[GFN1-xTB (tight binding)] tetragonal GaAlP2 (P-4m2), -2.4% (100) biaxial strain, out-of-plane dimension fixed: total energy per atom referenced to zero strain = 13.41 meV atom⁻¹, mean in-plane normal stress in the tension-positive convention = -4.383 GPa
[r²SCAN] tetragonal Mn3IrO (P-4m2): D(E) averaged from about 0.4 eV below to about 0.4 eV above E_F = 0.426 states/eV per atom, DOS spin polarization near E_F = -12.87 %, maximum spin magnetic moment on a single atom = 4.020 μ_B
[GGA-PBE] rock-salt MgS (Fm-3m), +2.25% biaxial strain in the (111) plane, other dimensions held: calculated min. direct gap = 3.349 eV
[r²SCAN] rhombohedral Ba3AsPO8 (R3m), +3% strain applied along the [0001] axis: mean lateral strain ε_lat = -0.774 %
[MACE-MPA-0 (machine-learned potential)] cubic Ta3NbC4 (Pm-3m): enthalpy of formation = -0.61 eV atom⁻¹
[GGA-PBE] monoclinic Zn2Cd2SeTe3 (C2): average electron effective mass = 0.08 m0
[PET-MAD-S 1.6 (machine-learned potential)] orthorhombic Pb2Zr2N3Cl3 (Pmm2) (remark: doubtful: it relaxed to a cell whose proportions differ from the given one's by over 8%): min. optical phonon freq. at Γ (imag. as negative) = -224.6 1/cm
[SevenNet-l3i5 (machine-learned potential)] orthorhombic MgCdSn2Se4 (Cmmm), -1.6% strain applied along the [001] axis: total energy per atom referenced to zero strain = 1.071 meV atom⁻¹, uniaxial stress (tension positive) = -0.857 GPa
[PET-OMAD-S (machine-learned potential)] tetragonal LiBi (P4/mmm): VRH shear modulus G = 15.05 GPa, isotropic Young's modulus in the Voigt–Reuss–Hill (VRH) scheme = 39.86 GPa, C11 = 93.24 GPa, C12 = 13.47 GPa, C13 = 20.66 GPa, C33 = 52.97 GPa
[SevenNet-0 (machine-learned potential)] tetragonal KLaTiO4 (P4/nmm): volume = 14.6 Å³ per atom; vs experiment: volume = 14.20 Å³/atom (298 K, diffraction)
[GGA-PBEsol] tetragonal SbTe4 (P4/mcc), biaxial ε_∥ = +2.4%, (001) plane: volume = 31.5 Å³ per atom
[r²SCAN] orthorhombic V2W2CN3 (Pmm2), biaxial ε_∥ = +2%, (001) plane: D(E) averaged from about 0.2 eV below to about 0.2 eV above E_F = 0.290 states/eV per atom